Simulation summary

crystal  symmetry  theory  remark  result  measured
KNdS2  R-3m  HSEsol  4f levels left out  theoretical direct band gap 3.56 eV  -
Li2SiF6  P312  DFT-PBE  -  theoretical direct band gap 8.21 eV  -
KInSnS4  P21/m  DFT-PBE  -  theoretical direct band gap 1.36 eV  -
BOF  I41  r2SCAN0  -  theoretical direct band gap 9.36 eV; D_calc 1.74 g/cc  -
CaC2O5  Fdd2  hybrid DFT (HSE06)  -  theoretical direct band gap 7.21 eV  -
Na2Ca2(O2)3  I213  hybrid DFT (HSE06)  -  theoretical direct band gap 5.30 eV  -
LaAl(BO3)2  R-3  hybrid DFT (HSE06)  -  theoretical direct band gap 7.15 eV  -
BaCa2F6  C2/c  hybrid DFT (HSE06)  -  theoretical direct band gap 8.94 eV  -
ordered Ba0.5Sr0.5I2  Pmn21  r2SCAN+rVV10  -  theoretical direct band gap 3.80 eV  -
SrAs2O6  P-31m  hybrid DFT (HSE06)  -  theoretical direct band gap 5.86 eV  -
MgAl2S4  R-3m  hybrid DFT (HSE06)  -  theoretical direct band gap 3.17 eV  MgAl2S4 (Pnma): band gap = 4.33 eV (single crystal, 13 K, optical absorption)
CsCrBr2Cl  C2221  r2SCAN+rVV10  -  theoretical direct band gap 0.38 eV  -
Ta2NbBr6Cl  I4/mmm  r2SCAN+rVV10  -  theoretical direct band gap 0.38 eV  -
Li2(H2PO4)2·H2O  P1  r2SCAN+D4  -  theoretical direct band gap 6.38 eV  -
SrAlAsS  P3m1  hybrid DFT (HSE06)  -  theoretical direct band gap 2.47 eV; D_calc 3.60 g/cc; energy relative to the most stable decomposition products 150 meV atom⁻¹  -
α-CdSO4  -  hybrid DFT (HSE06)  -  theoretical direct band gap 5.45 eV; D_calc 4.57 g/cc; energy relative to the most stable decomposition products 10 meV atom⁻¹  density = 4.691 g/cm³ (orthorhombic)
Ru2ZrGe  Fm-3m  hybrid DFT (HSE06)  -  theoretical direct band gap 0.70 eV  -
Ba2NiCoO6  R-3m  DFT (r2SCAN)  -  theoretical direct band gap 0.33 eV  -
Cs2Ba(O2)2  Fddd  hybrid DFT (HSE06)  -  theoretical direct band gap 3.20 eV  -
Rb2Be3TeSe3  Cc  HSEsol  -  theoretical direct band gap 3.51 eV; theoretical band gap with SOC 3.29 eV; D_calc 4.35 g/cc; energy relative to the most stable decomposition products 27 meV atom⁻¹  -
Li5Nd4LuSe2S8  P1  hybrid DFT (HSE06)  4f levels left out  theoretical direct band gap 3.32 eV; theoretical band gap with SOC 3.18 eV  -
HgSc2Se4  Fd-3m  hybrid DFT (HSE06)  -  theoretical direct band gap 0.54 eV  -
NiFeO(PO4)  C2/c  hybrid DFT (HSE06)  -  theoretical direct band gap 3.16 eV; D_calc 4.31 g/cc  -
AgInSiTe4  I-4  HSE06+D3  -  theoretical direct band gap 1.83 eV; D_calc 6.04 g/cc  -